First-principles data

Compound  Space group  Case  Method  Remark  Result  experiment
(100) MgRuGe surface  Pnma  -  r²SCAN+rVV10  -  work function 3.39 eV  -
La3Mg7Ir4  C2/m  -  r2SCAN  -  volume 21.5 A^3/atom  -
Hf2ZrN4  Fd-3m  -  r2SCAN  -  magnetic moment 0.00 μ_B/atom  -
CaPdSn2  Cmcm  -  r2SCAN  -  bulk elastic modulus 65 GPa  -
As2Se3  Pnma  -  HSE06+D3  -  volume 22.9 A^3/atom  As2Se3 (P21/c): volume = 25.62 Å³/atom (diffraction)
MgVO2  R-3m  -  r²SCAN+U  -  bulk elastic modulus 175 GPa  -
TiNi2Cu  Pmmn  -  RPBE  −0.04 eV on another face  ΔE(*O) − ΔE(*OH) (GGA-RPBE) -0.39 eV  -
(11-23) Zr3O surface  R-3c  -  the study of adsorption in HSE06 (starting from r²SCAN's structures)  -  HSE06 adsorption energy of H -1.43 eV  -
CdC2N2H10Cl4  P21/c  -  r²SCAN+D4  -  magnetic moment 0.00 μ_B/atom  -
Na3Co2SbO6  C2/m  -  HSE06  -  calculated smallest direct band-gap energy Eg,dir 3.09 eV  -
WHg7As8P8  P1  -  r²SCAN+rVV10  -  shear modulus 19 GPa; Young's modulus (Y) 50 GPa  -
Y3Sc2Ga3O12 garnet  -  interstitial copper (Cu_i)  r²SCAN, against HSE06's band edges  -  donor ionisation energy (EC − ED) 1.00 eV; depth ΔE of the deepest defect level from the closer of Ec and Ev 2.22 eV; acceptor CTL w.r.t. VBM 4.50 eV  -
CaCrO4  I41/amd  ion: H, by: interstitial, directions: 1  r²SCAN (on a learned potential's structures, which DFT didn't relax again where its forces were small, with any size correction from that potential's own relaxations)  -  migration energy Em of H_i along the easiest route 0.262 eV  -
K2SeO3  P-3  -  r²SCAN+rVV10  -  volume 18.4 A^3/atom  -
(101) CuV2O6 surface  P-1  -  r²SCAN+U  -  E_ads(H2O) on a metal or metalloid ion -0.73 eV; E_ads(CO) on a metal or metalloid ion -0.18 eV; E_ads(CO) − E_ads(H2O) on a metal or metalloid ion 0.55 eV  -
Th2Co2In  Cmmm  -  r²SCAN+rVV10  -  magnetic moment 0.00 μ_B/atom  -